Simulation summary

[PET-OMAD-S (machine-learned potential)] TaW4 in P-1, triclinic: highest phonon frequency at q = 0 for the cell used in the calculation = 217.3 cm⁻¹
[r2SCAN] MnTlAl2 in I4/mmm, tetragonal (remark: not the ground state): lowest zone-center optical phonon frequency (negative if imaginary) = 77.62 cm⁻¹
[PBEsol] Rb2HgO2 in I4/mmm, tetragonal: lowest zone-center optical phonon frequency (negative if imaginary) = 60.70 cm⁻¹, mean κ_lat (T = 300 K) = 1.838 W/m·K, in-plane (⊥ c) lattice thermal conductivity at 300 K = 1.486 W/m·K, c-axis component of the lattice thermal conductivity tensor at 300 K = 2.543 W/m·K, average κ_L at 300 K (isotopically pure) = 1.845 W/m·K
[PET-MAD-S 1.6 (machine-learned potential)] ZnGeN2 in R3m, rhombohedral: lowest zone-center optical phonon frequency (negative if imaginary) = 133.0 cm⁻¹, mean κ_lat (T = 300 K) = 55.19 W/m·K, in-plane (⊥ c) lattice thermal conductivity at 300 K = 58.97 W/m·K, c-axis component of the lattice thermal conductivity tensor at 300 K = 47.63 W/m·K, average κ_L at 300 K (isotopically pure) = 64.23 W/m·K
[PET-OMAD-S (machine-learned potential)] MgV2S4O2 in Cm, monoclinic: Voigt–Reuss–Hill shear modulus = 12.99 GPa, Young's modulus (Voigt–Reuss–Hill average) = 32.23 GPa, highest phonon frequency at q = 0 for the cell used in the calculation = 771.5 cm⁻¹, polycrystalline Poisson's ratio ν (Hill average) = 0.241, polycrystalline P-wave velocity = 3.676 km/s, speed of sound (shear waves, polycrystal) = 2.148 km/s
[HSE06] Na2PtSe2 in Cmc21, orthorhombic, -1.2% uniaxial strain along [010]: unit-cell edge length a = 3.708 Å, b lattice parameter = 10.68 Å, unit-cell parameter c = 11.46 Å, density ρ = 5.840 g/cm³, mean nearest-neighbour (NN) spacing = 2.668 Å, shortest Pt–neighbor distance in the first coordination shell = 2.471 Å
[LAK] Heusler Co2FeSi, -3.6% uniaxial strain along [001], other dimensions held: density of electronic states g(E) within roughly 0.2 eV on either side of the Fermi level = 0.149 states/eV per atom, electron spin polarization in an energy window around E_F = 81.48 %, largest atomic spin magnetic moment = 3.102 Bohr magnetons [expt.: unstrained Co2FeSi (L2_1 full Heusler, Fm-3m): ordered moment = 2.6 μB (for Fe, 300 K, XMCD at L2)]
[r2SCAN] zinc-blende ZnO, -0.8% uniaxial strain along [110]: lowest zone-center optical phonon frequency (negative if imaginary) = 389.1 cm⁻¹
[HSE06+D3(BJ)] Sb2S2Te in R3m, rhombohedral: calculated smallest direct gap = 0.876 eV, harmonic mean of the directional hole effective masses = 0.610 m₀
[rVV10] Pt2S2ClF3 in P1 (remark: doubtful): harmonic mean of the directional hole effective masses = 3.340 m₀
[HSE06] ZrHfGeS6 in P3m1, trigonal, on the lattice of ZrTiGeS6: calculated band gap = 1.05 eV
[PBEsol] PoGa2Te4 in I4/m (remark: without LO-TO splitting): highest Γ-point phonon frequency = 227 cm⁻¹
[OFR2] Hf4SnPbAs6 in I-42m, tetragonal, -0.8% biaxial strain in the (100) plane: calculated band gap = 0.00 eV
[r2SCAN] CaMg2La in Fm-3m: lowest zone-center optical phonon frequency (negative if imaginary) = 140.0 cm⁻¹
[HSE03] KCuS in Cmcm, orthorhombic: average volume per atom = 32.3 Å3/atom
[HSE06] V2GeN in P63/mmc, hexagonal: C33 = 303.0 GPa, C44 = 128.6 GPa, polycrystalline Poisson's ratio ν (Hill average) = 0.317, polycrystalline P-wave velocity = 6.664 km/s, speed of sound (shear waves, polycrystal) = 3.447 km/s, Debye temperature derived from elastic moduli = 510.5 K